Q: What does PBEsol give for the (110) ordered LaP0.5As0.5 surface in P4/mmm (12.1 Å thick film)?
A: The average DOS within approximately ±0.2 eV of the Fermi level is 0.061 states/eV per atom.

Task: estimate the PBEsol result for ordered CdSe0.5Te0.5 in P4/nmm.
Answer: average DOS within approximately ±0.2 eV of the Fermi level 0.337 states/eV per atom

Task: estimate the MACE-MPA-0+D3(BJ) (machine-learned potential) result for CsTlO2 in R-3m (remark: without LO-TO splitting).
Answer: top zone-centre optical mode 380 1/cm

Task: estimate the PBEsol result for the (010) Sc5ZrRh6 surface in Cmmm (13.5 Å thick film).
Answer: average DOS within approximately ±0.2 eV of the Fermi level 0.643 states/eV per atom

Q: What does PBEsol give for a neutral Co-on-V antisite in V6RhCo in Pm-3 (32-atom cell, from the pure elements)?
A: The E_form is 0.43 eV.

Task: estimate the HSE06 result for Sc2AsTe in R-3m (remark: doubtful: it includes the strain energy of another functional's geometry).
Answer: enthalpy of formation -1.51 eV/atom

Q: What does LDA give for a Hg_Al center in Rh2O3(II)-type aluminum oxide (sublattice concentration 1/16)?
A: The net spin magnetisation per cell is 1 μ_B and the largest single-site spin moment (m_max) is 0.223 μ_B.

Task: estimate the r2SCAN+SOC result for a V_Sn^{×} center in NbPt6Sn in P4/mmm (32-atom supercell).
Answer: average DOS within approximately ±0.4 eV of the Fermi level 0.433 states/eV per atom

Q: What does TM give for the (010) HfPt3Pd4 surface in Immm (9.9 Å thick film) (remark: doubtful: it includes the strain energy of another functional's geometry)?
A: The surface formation energy is 2.38 J m⁻².

Task: estimate the PBEsol result for InAu3 in Fm-3m.
Answer: average volume per atom 18.0 Å³ per atom
Experiment gives InAu3 (Pmmn) a volume of 17.98 Å³/atom (diffraction).

Q: What does MS-B86bl give for Sn4S5 in I4/m (remark: doubtful: it includes the strain energy of another functional's geometry)?
A: The enthalpy of formation is -0.25 eV/atom.

Task: estimate the r2SCAN result for TaRh2 in C2/m.
Answer: average DOS within approximately ±0.4 eV of the Fermi level 1.030 states/eV per atom

Q: What does PBEsol give for a Zr_Pu center (next to 6 B, 2 Pu and 12 Rh) in Pu2Ir3Rh3B4 in P6/mmm (sublattice concentration 1/4)?
A: The a is 5.412 Å, the unit cell dimension c is 12.24 Å, the average distance from the dopant site to its 20 nearest neighbors is 3.094 Å and the volume change per atom is -0.636 %.

Q: What does r2SCAN give for the (001) pyrite-type SiN2 surface (4.4 Å thick film)?
A: The ionization potential (IP) is 5.97 eV.

Q: What does PET-OMat-S (machine-learned potential) give for a neutral B-on-Al antisite in AlBN2 in R3m (52-atom cell, from the pure elements)?
A: The E_form is 0.05 eV.

Task: estimate the r2SCAN result for the (100) Zr3CoGe2 surface in Pnma (5.3 Å thick film).
Answer: mean nearest-neighbour distance 2.529 Å, z_max − z_min of the slab's atomic positions 5.257 Å and minimum nearest-neighbour distance 2.382 Å

Task: estimate the r2SCAN result for an In_Al center in VMoMnFeAl in R3m (sublattice concentration 1/7).
Answer: a 4.095 Å, unit cell dimension c 13.02 Å, average distance from the dopant site to its 14 nearest neighbors 2.748 Å and volume change per atom 1.370 %

Q: What does r2SCAN+SOC give for the (11-20) ordered In0.25Al0.75P0.5Sb0.5 surface in R3m (8.4 Å thick film) (remark: doubtful: it includes the strain energy of another functional's geometry)?
A: The surface formation energy is 0.62 J m⁻².

Task: estimate the optB88-vdW result for an Ir_Ti center in AlB2-type titanium diboride (sublattice concentration 1/8).
Answer: average DOS within approximately ±0.4 eV of the Fermi level 0.246 states/eV per atom

Task: estimate the HSE12s result for the (110) Y4ScCu5 surface in P4/mmm (9.6 Å thick film).
Answer: theoretical bandgap energy 0.00 eV

Q: What does PBEsol give for MnCo2Ni4 in Cm?
A: The net magnetic moment μ is 0.74 μ_B/atom.

Q: What does PBEsol give for Au4Ag2LiCd2 in Cm?
A: The average volume per atom is 17.0 Å³ per atom.

Task: estimate the LDA result for the (10-11) Co2PtNi2 surface in R-3m (8.9 Å thick film).
Answer: E_vac − E_F 4.98 eV

Task: estimate the vdW-DF2 result for SrZnSn in P63/mmc.
Answer: average DOS within approximately ±0.4 eV of the Fermi level 0.247 states/eV per atom

Q: What does HISS give for the (010) Lu2S2Te surface in Immm (10.4 Å thick film)?
A: The electron affinity (EA) is 3.18 eV.

Task: estimate the MS1 result for a V_Se^{×} center (site 2 of 7) in ordered Hf0.2Zr0.8Se1.4Te0.6 in P3m1 (pure-element reservoirs, 45-atom supercell) (remark: doubtful: it includes the strain energy of another functional's geometry).
Answer: E_form 3.40 eV

Q: What does M06-SX give for Ag3PTe2S2 in Pc?
A: The theoretical bandgap energy is 1.78 eV.

Q: What does r2SCAN+rVV10 give for a C_N center (site 1 of 7) in Ga2Al5N7 in R3m (doped with 14.3% carbon) (remark: doubtful)?
A: The net spin magnetisation per cell is 0.235 μ_B and the largest single-site spin moment (m_max) is 0.122 μ_B.

Q: What does r2SCAN give for a Pb_Al center (site 1 of 5) in InAl5AsSb5 in P3m1 (sublattice concentration 1/20)?
A: The theoretical max. energy gap near E_F is 0.237 eV.

Q: What does WC give for the (010) surface of GaAl2AsSb2 in Cm (6.4 Å film) (remark: doubtful: it includes the strain energy of another functional's geometry)?
A: The surface formation energy is 0.67 J m⁻².

Q: What does r2SCAN give for the (100) Co3Pt4Ni surface in I4/mmm (5.7 Å thick film)?
A: The mean nearest-neighbour distance is 2.611 Å, the z_max − z_min of the slab's atomic positions is 3.796 Å and the minimum nearest-neighbour distance is 2.583 Å.

Q: What does OFR2 give for Sr2RuGa in R3m?
A: The average DOS within approximately ±0.4 eV of the Fermi level is 0.699 states/eV per atom.